Calculated properties

compound, symmetry, case, method, remark, volume per atom [A^3/atom], experimental value
Pt5NiAl6, Cmmm, -, PET-OMat-S (machine-learned potential), -, 14, -
HfZrN₂, "Pmmn, #59", -, GGA-PBEsol, -, 12, -
Sc₂InS, "R-3m, #166", under uniaxial strain of +3% in the [1-100] direction, HSE, -, 21, -
Mg₃Pd₄Sn₂, "P-3m1, #164", -, GGA-PBEsol, -, 17, -
MnCoGe, P63/mmc, -, r²SCAN, doubtful, 13, -
Mn3Pb, P4mm, -, GGA-PBEsol, -, 15, -
AlInSe₃, "R3m, #160", -, rev-vdW-DF2, -, 25, -
K₃RhO₄, "I4/mmm, #139", -, GGA-PBEsol, -, 17, -
zinc-blende magnesium telluride, -, ε_biax = +1% in the (110) plane, BLYP, -, 37, unstrained MgTe (P63mc): volume = 33.00 Å³/atom (diffraction)
Co₄Al₃Si, "P4/mmm, #123", 5 GPa, GGA-PBEsol, -, 11, -
Zn₆SSe₂Te₃, "Pmm2, #25", -, Stillinger-Weber (force field), -, 25, -
HfZrB₄, "P6/mmm, #191", -, HISS, -, 10, -
Mn₂Ge, "P6₃/mmc, #194", non-spin-polarized, optB88-vdW, -, 12, -
MgHg2Be2Te5, Imm2, -, SevenNet-0+D3(BJ) (machine-learned potential), -, 29, -
NaRuBiSbO₆, "R3, #146", ε_biax = +2.4% in the (0001) plane, GGA-PBEsol, -, 13, -
Ca₂Pd₆Ga, "C2/m, #12", under uniaxial strain of +2% in the [100] direction, PET-OMAD-S (machine-learned potential), -, 18, -
Si₅Ge₄Sn, "Imm2, #44", -, GGA-PBEsol, -, 22, -
L10 PtNi, -, -, SCAN, doubtful, 13, -
NiTi, P31m, +1% uniaxial strain along [0001], PET-OMat-S (machine-learned potential), -, 14, unstrained NiTi (P21/m): volume = 13.69 Å³/atom (diffraction)
InCr₄NiSe₈, "F-43m, #216", -, r²SCAN, -, 21, -
K₄Ca₄AsP₃, "P-1, #2", -, r²SCAN, -, 32, -
V₆SnGe, "Pm-3, #200", -, MS-PBEl, -, 14, -
Hf₂NbSn, "Cmcm, #63", -, GGA-PBEsol, -, 20, -
InAl₂As₃, "Imm2, #44", -, LDA, -, 24, -
LaYO2Te, I4mm, -0.8% biaxial strain in the (001) plane, GGA-PBEsol, -, 20, -
NbS2, R-3m, +1.5% uniaxial strain along [1-100], HSE06+D3(BJ), -, 19, -
Ba₂Ti₂SnO₈, "C2/m, #12", -, LC-ωPBE, -, 15, -
Mg₂Sn₄Se₅Te, "P3m1, #156", -, GGA-PBEsol, -, 25, -
chalcopyrite magnesium germanium arsenide, -, -, N12, -, 24, -
Zr₆PdSe₂, "P-62m, #189", -, PET-OMat-S (machine-learned potential), -, 20, -
Au₂In₃Sb₂, "Fmm2, #42", 4 GPa, GGA-PBEsol, -, 22, -
Ti4VGe3, I4/mcm, -2.4% uniaxial strain along [110], GGA-PBEsol, -, 15, -